Computed values

TiZr3SeTe7 [#6] by SOGGA (remark: doubtful: it includes the strain energy of another functional's geometry) → formation enthalpy -0.85 eV atom⁻¹
Cd5STe4 [I-4] by PBEsol → formation enthalpy -0.42 eV atom⁻¹
MnS2 [#166] by rVV10 → total magnetic moment per atom 0.98 μB per atom
La3Au [#123] by r²SCAN+D4 → DOS within ~0.2 eV of EF 1.420 states/eV per atom, mean Fermi velocity ⟨vF⟩ 2.993 10⁵ m/s
MgHfF6 [#225] by SCAN → average volume per atom 15.4 Å³ per atom
KTaO3 [#221] by LDA → calculated minimum direct band gap 2.676 eV [experiment: smallest direct gap = 4.35 eV (single crystal, spectroscopic ellipsometry)]
V3GaO6 [#146], in the unit cell of ScV3O6 by LDA → DOS within ~0.2 eV of EF 0.859 states/eV per atom, spin polarization P close to the Fermi level 95.46 %, largest on-site spin moment 1.883 μB
ordered Ta1.5Nb0.5N [#156] by AM05 → formation enthalpy -1.04 eV atom⁻¹
BaMg4Ga2Pb [#123] by HSE06 → average volume per atom 26.4 Å³ per atom
SrAl2O4 [Ama2] by r²SCAN+rVV10 → electron effective mass 0.45 m_0
CaPbScIn [#216] by r2SCAN → formation enthalpy -0.46 eV atom⁻¹
Li2RaSiS4 [#121] by r2SCAN → cell length a 6.659 Å, c-axis lattice parameter 8.288 Å, calculated density 3.581 g/cm^3, average nearest-neighbor distance 2.381 Å
BeCd4S2Te3 [#160] by PET-MAD-S 1.6 (machine-learned potential) → average volume per atom 28.5 Å³ per atom
IrRhPt10 [#139] by r2SCAN → DOS within ~0.4 eV of EF 1.426 states/eV per atom, highest zone-center phonon frequency of the computed cell 203.3 cm⁻¹, mixing enthalpy with respect to P4/mmm RhPt5 and P4/mmm IrPt5 -2.870 meV atom⁻¹
MgCd3S3Se [#156] by LDA → lowest zone-center optical phonon frequency (negative if imaginary) 31.53 cm⁻¹
CaMoO4 [#14] by HSE06 → Ca-site bond length averaged over the 4 nearest neighbours 2.223 Å
Sr3GaO [#221] by SevenNet-l3i5 (machine-learned potential) → polycrystalline longitudinal sound velocity 3.825 km s⁻¹, transverse acoustic velocity vT in polycrystalline form 2.197 km s⁻¹, Debye temperature from elastic constants 240.5 K
Mg4SnGeO8 [F-43m] by r2SCAN → calculated density 4.630 g/cm^3, average nearest-neighbor distance 1.918 Å, cell length a 8.423 Å, Sn-site bond length averaged over the 4 nearest neighbours 1.947 Å
Cu2Te2S [#12], +3% isotropic strain within the (001) plane by r2SCAN → calculated E_gap 0.00 eV
CsHg2GaSe4 [#23] by r²SCAN+D4 → electron effective mass 0.27 m_0
Fr2ZnF5 [#123] by PBEsol → bulk modulus B0 23 GPa
AgHgPO4 [#7] by r2SCAN (remark: doubtful: two programs disagree under PBEsol) → mh* (harmonic average over directions) 3.144 m_0
PtPd2NiGe2 [#115] by MS2 → DOS within ~0.2 eV of EF 0.201 states/eV per atom
TaMnRu2 [P4/mmm] by RPA@PBEsol (remark: doubtful: it includes the strain energy of another functional's geometry) → formation enthalpy -0.35 eV atom⁻¹